Within DFT-PBEsol, a Cu-on-Co substitution (site 3 of 4) in Ta2MoCo9 (P4/mmm, #123) (1 out of 36) is found to have a density of states within about 0.4 eV of the Fermi energy of 0.934 states/eV per atom.

LiAg3Ru2O6 (C2/m, #12) was studied in PET-OMat-S (machine-learned potential), where its average volume per atom equals 13 Å^3/atom. When it is measured, the volume is 12.36 Å³/atom (298 K, diffraction).

Within SCAN, Rb substituting for K in KNbO3 (Fd-3m) (1 in 8) (remark: doubtful: it includes the strain energy of another functional's geometry) is found to have a substitution energy E_sub of 0.1 eV.

A (0001) slab of Ni3Ge2 (R-3m, #166) (d_slab = 12.2 Å) was studied in SG4, where its WF equals 4.6 eV.

Mn substituting for Ru in MgLa4Ru (F-43m) (1 in 4) was studied in DFT (r2SCAN), where its lattice constant a equals 14.42 Å, its average distance from the dopant site to its 6 nearest neighbors equals 3.077 Å and its change in cell volume per atom equals 2.166 %.

Within DFT (r2SCAN), Pt substituting for Cu in Cu3Sn (P63/mmc) (8.33% Pt) is found to have a density of states within about 0.4 eV of the Fermi energy of 0.299 states/eV per atom.

Within PET-OMat-S (machine-learned potential), Y2Lu2As2SbBi (P2/m, #10) is found to have an aggregate shear-wave velocity VS of 2.209 km s⁻¹ and a θD from elastic constants of 244.0 K.

Within r2SCAN+SOC, CaBe2Ge2-type SrPd2Sb2 is found to have a density of states within about 0.2 eV of the Fermi energy of 0.441 states/eV per atom.